monoclinic Lu4Hf3Se12 [C2/m, #12] was studied in r²SCAN+D4, where its shear modulus equals 21 GPa and its Young's modulus equals 52 GPa.

Within the study of a defect (r²SCAN+rVV10, against HSE06's band edges), a H interstitial defect (H(i)) in monoclinic Ag2Ga2TeSe3 [C2, #5] is found to have a defect's formation energy in mid-gap, under the growth that favours it of 1.57 eV.

The (110) face of tetragonal palladium(II) selenide (PdSe) [P42/mmc, #131] was studied in r2SCAN meta-GGA, where its surface energy equals 0.60 J/m2.

InSbO2F4 [P2/c] was studied in HSE06 hybrid DFT, where its calculated band gap equals 3.14 eV.

Within r²SCAN+rVV10, trigonal Nb18Sb11Te31 [P3m1, #156] is found to have a volume of 24.0 Å³/atom.

The (112) face of tetragonal Sc4Ag3Ga [P4/mmm, #123] was studied in r2SCAN meta-GGA, where its surface energy equals 1.29 J/m2.

Within RPBE, the (001) surface of Tl2Rh5O10 [Cmcm] (remark: relaxed again to a volume 10% larger than its try's) is found to have an adsorption energy of O by RPBE of 3.40 eV.

K3CuF6 [P21/c] was studied in r2SCAN meta-GGA, where its shear modulus equals 15 GPa and its Young's modulus equals 40 GPa.

orthorhombic Ca3MgTe4 [Cmmm, #65] was studied in HSE06 hybrid DFT, where its calculated band gap equals 2.22 eV.

triclinic Ba7BiCu4Ir4O24 [P-1, #2] was studied in r²SCAN+U, where its formation energy equals -1.78 eV/atom.

Within r2SCAN meta-GGA, orthorhombic Zr3NbMoMnGe3 [Pmn21, #31] is found to have a net magnetic moment of 0.00 μB/atom.

Within HSE06 hybrid DFT, hexagonal Ni2Mo3O8 [P63mc, #186] is found to have a calculated least direct gap of 2.77 eV and a calculated band gap with spin-orbit coupling of 2.73 eV. Measurements on it find a band gap of 1.7 eV (polar hexagonal A2Mo3O8 (kamiokite type), single crystal, optical transmittance).

tetragonal CsSc4Ir12Be2Ge2 [I4/mmm, #139] was studied in r2SCAN meta-GGA, where its formation energy equals -0.54 eV/atom.

Within r2SCAN meta-GGA, orthorhombic Zr5Ge4 [Cmce, #64] is found to have a net magnetic moment of 0.11 μB/atom.

monoclinic Cs4Ni6BC27Te8 [Pm, #6] was studied in r2SCAN meta-GGA, where its density equals 4.28 g/cm³, its energy above competing phases equals 28 meV/atom, its cohesive energy equals 5.88 eV/atom and its states at Fermi level equals 0.11 per eV per atom.

Within r2SCAN meta-GGA, orthorhombic TiMoGa6 [Cmcm, #63] is found to have a shear modulus of 56 GPa and a Young's modulus of 144 GPa.

The (010) surface of Ti5TaC3 [C2/m] was studied in the study of adsorption in BEEF-vdW (on RPBE's structures), where its spread of the adsorption energy of H over BEEF-vdW's ensemble equals 0.10 eV.

Within r²SCANh, rhombohedral NaBi7Sc8(BO3)16 [R-3, #148] is found to have a density of 5.16 g/cm³ and an energy above competing phases of 31 meV/atom.

cubic AuAl [P213, #198] was studied in r2SCAN meta-GGA, where its density equals 11.24 g/cm³, its cohesive energy equals 3.82 eV/atom and its states at Fermi level equals 0.152 per eV per atom. Experimentally, AuAl (monoclinic B31, P21/m) has a density of 10.7 g/cm³.

tetragonal LiGa2PN4 [I-4, #82] was studied in r2SCAN meta-GGA, where its shear modulus equals 113 GPa and its Young's modulus equals 282 GPa.

Within r2SCAN meta-GGA, the (130) face of orthorhombic Zr3FeSb3 [Cmc21, #36] is found to have a surface energy of 0.90 J/m2.

hexagonal MgHf [P-6m2, #187] was studied in r²SCAN+rVV10, where its shear modulus equals 35 GPa and its Young's modulus equals 89 GPa.

Within r2SCAN meta-GGA, pyrite-type platinum diarsenide is found to have a calculated least direct gap of 1.12 eV.

Within r²SCAN+rVV10, cubic Sn2(BF4)F3 [P213, #198] is found to have a net magnetic moment of 0.00 μB/atom.